First-principles data

## Al3Ga3Sb4As2 in P3m1, No. 156
PBEsol results
remark: doubtful: the gap is so narrow that the bands may be inverted
electron effective mass: 0.07 mₑ

## AlLiSi2O6 in C222, No. 21
PBEsol results
remark: without LO-TO splitting
highest optical phonon frequency at Γ: 1149 1/cm

## Zn3Be3Se5Te in P3m1, No. 156
B3PW91 results
atomic volume: 21 Å3/atom

## SnAg2BeTe2Se2 in C2, No. 5
MACE-MPA-0 (machine-learned potential) results
S-wave velocity of the polycrystalline material: 1.588 km/s
Debye temperature from elastic wave velocities: 175.4 K

## ScYAl2N4 in P2/m
HSE06 results
theoretical electronic band gap: 1.8 eV

## CdLi2SiS3Te in Cm, No. 8
PBEsol results
bulk modulus B_0: 40 GPa

## MoHf2Si6 in C222, No. 21
r2SCAN results
DOS within ~0.2 eV of E_F: 0.225 states/eV per atom

## magnesium metavanadate in C2/m, No. 12
HSE12s+SOC results
theoretical electronic band gap: 4.7 eV

## Ir7NiTa4 in C2/m, No. 12, (001)-plane biaxial strain: +1%
PET-OMat-S (machine-learned potential) results
strain-induced change in total energy: 4.511 meV/atom
mean biaxial stress (tension positive): 4.635 GPa

## CdPb3Se2Te2 in R3m, No. 160
RS-DDH results
theoretical electronic band gap: 0.9 eV

## ordered Cd0.5Mg0.5S0.75Se0.25 in Amm2, No. 38
r2SCAN results
remark: without LO-TO splitting
highest optical phonon frequency at Γ: 334 1/cm

## VTaHf2S4Se4 in C2/m, No. 12
r2SCAN+D3(BJ) results
theoretical electronic band gap: 0.0 eV

## ordered Cd0.4Hg0.4Zn0.2S in R3m, No. 160, (0001)-plane biaxial strain: -0.75%
Stillinger-Weber (force field) results
lowest ω_opt(Γ) (< 0 if imaginary): 39.23 1/cm

## CaLaLuZn in I4/mmm
HSE06 results
DOS within ~0.2 eV of E_F: 0.587 states/eV per atom

## NiZr2Y in P4mm, No. 99
r2SCAN results
formation energy per atom: -0.2 eV per atom

## Cu2HgSiSeS2Te in Cm, -1% uniaxial strain along [100]
TPSSh results
theoretical min. direct gap: 1.025 eV

## Ti4W2C5Si in P3m1, No. 156, in the W2Mo4C5Si lattice
HSE06 results
theoretical electronic band gap: 0.0 eV

## CoAg4 in I4/m, No. 87
EAM (force field) results
remark: without LO-TO splitting
highest optical phonon frequency at Γ: 201 1/cm

## PdV2BaO8 in P-3, No. 147, (11-20)-plane biaxial strain: +2%
r2SCAN results
remark: without LO-TO splitting
highest optical phonon frequency at Γ: 938 1/cm

## Cd3BeS2Se2 in R3m, No. 160, (10-10)-plane biaxial strain: +1%, cell clamped out of plane
r2SCAN results
remark: doubtful
mean clamped-ion dielectric constant: 5.841
isotropically averaged refractive index n(λ → ∞): 2.417

## MnYSi in P4/nmm, No. 129
rVV10 results
magnetization M: 0.6 μ_B/atom

## ordered PbS0.4Se0.2Te0.4 in C2/m, No. 12
r2SCAN results
direction-averaged hole mass m_h (harmonic mean): 0.162 mₑ

## ReIr3 in P63/mmc
mBEEF results
remark: doubtful
DOS within ~0.2 eV of E_F: 0.712 states/eV per atom

## CaIrO3-type magnesium metasilicate
r2SCAN+D3(BJ)-ATM results
atomic volume: 8 Å3/atom
expt.: MgSiO3 (Pbca): volume 10.41 Å³/atom (diffraction)